* TiSiO<sub>4</sub> (space group Pmma), under biaxial strain of +0.75% in the (001) plane: rigid-ion Morse (force field) strain energy per atom 0.643 meV/atom, mean in-plane normal stress in the tension-positive convention 0.690 GPa
* Si<sub>2</sub>GeO<sub>6</sub> (space group C222), under biaxial strain of -2% in the (001) plane: r²SCAN (remark: doubtful) m<sub>h</sub>* (harmonic average over directions) 2.432 m0
* InAlC<sub>3</sub>N<sub>6</sub> (space group R3c): r²SCAN calculated E<sub>g</sub> 2.88 eV
* ordered TiSi<sub>0.5</sub>Ge<sub>0.5</sub> (space group C2/m), under biaxial strain of +1.2% in the (001) plane: PET-MAD-S 1.6 (machine-learned potential) wavenumber of the lowest-lying optical phonon at the Brillouin zone centre (negative if imaginary) 82.20 cm^-1
* ZrMg<sub>4</sub>SiO<sub>8</sub> (space group C2/m): r²SCAN (remark: doubtful) m<sub>h</sub>* (harmonic average over directions) 3.264 m0
* Al<sub>5</sub>CoNi (space group R3m): AM05 calculated E<sub>g</sub> 0.00 eV
* Nb<sub>2</sub>BiCsO<sub>7</sub> (space group P4/mmm): PW91 (remark: doubtful: it includes the strain energy of another functional's geometry) enthalpy of formation -2.29 eV per atom
* Pb2LaPS6 (space group C2/m): PET-MAD-S 1.6 (machine-learned potential) bulk modulus B<sub>0</sub> 52 GPa
* ordered Sn<sub>0.125</sub>Si<sub>0.875</sub>C (space group P3m1): PBEsol+D3(BJ) (remark: doubtful: it includes the strain energy of another functional's geometry) enthalpy of formation -0.08 eV per atom
* Fe<sub>3</sub>LaSi<sub>2</sub> (space group P6/mmm): GGA-PBEsol enthalpy of formation -0.48 eV per atom
* ordered InSb<sub>0.25</sub>As<sub>0.75</sub> (space group P-43m): PBE+D3 G<sub>VRH</sub> 22.80 GPa, Hill Young's modulus E<sub>H</sub> 59.27 GPa, elastic modulus C<sub>11</sub> 69.64 GPa, elastic modulus C<sub>12</sub> 39.15 GPa, elastic modulus C<sub>44</sub> 29.86 GPa
* Al<sub>3</sub>CuPd<sub>3</sub>Pt (space group P4mm): r²SCAN density of states N(E) averaged over approximately E<sub>F</sub> ± 0.2 eV 0.370 states/eV per atom
* ordered Sn<sub>0.5</sub>Ge<sub>0.5</sub>O (space group Cmc2<sub>1</sub>): rev-vdW-DF2 calculated E<sub>g</sub> 1.51 eV
* orthorhombic NbKO<sub>3</sub>: r²SCAN cell volume per atom 13.0 Å³/atom; vs expt.: volume 12.94 Å³/atom (diffraction)
* B2 CuZr: LAK density of states N(E) averaged over approximately E<sub>F</sub> ± 0.2 eV 1.554 states/eV per atom, average Fermi velocity 2.551 10⁵ m/s
* Ga<sub>2</sub>Ta<sub>3</sub> (space group P4/mbm), under biaxial strain of -2% in the (110) plane: GGA-PBE relative change in the (110) interplanar spacing 1.593 %
* Hf2CN (space group Imma): GGA-PBEsol density of states N(E) averaged over approximately E<sub>F</sub> ± 0.4 eV 0.216 states/eV per atom, E − E(R-3m ordering) -1.124 meV/atom
* Sr2ScBiO6 (space group P4/mmm), on the lattice of Sr2ScNbO6: HSE (remark: doubtful: the step to a band edge, which was taken from another method's bands, may not hold here) calculated E<sub>g</sub> 0.90 eV
* CsICl<sub>2</sub> (space group R-3m), shear strain of +3% between the [0001] and [1-100] directions: PBE0@PBE calculated E<sub>g</sub> 4.03 eV
* ZnGeI<sub>6</sub>, nanosheet: PET-OMAD-S (machine-learned potential) (remark: without LO-TO splitting) ω<sub>max</sub>(Γ) 190 cm^-1
* ordered Hg<sub>0.5</sub>Zn<sub>0.5</sub>O (space group P3m1): GGA-PBEsol enthalpy of formation -0.81 eV per atom
* hcp Ni, under biaxial strain of -2.4% in the (11-20) plane, other dimensions fixed: ADP (force field) (remark: without LO-TO splitting) ω<sub>max</sub>(Γ) 348 cm^-1
* NbRb<sub>3</sub>O<sub>8</sub> (space group I-42m), under biaxial strain of -1.5% in the (100) plane: r²SCAN CBM effective mass 2.28 m0
* Al<sub>3</sub>BN<sub>4</sub> (space group P3m1): PET-OMat-S (machine-learned potential) enthalpy of formation -1.17 eV per atom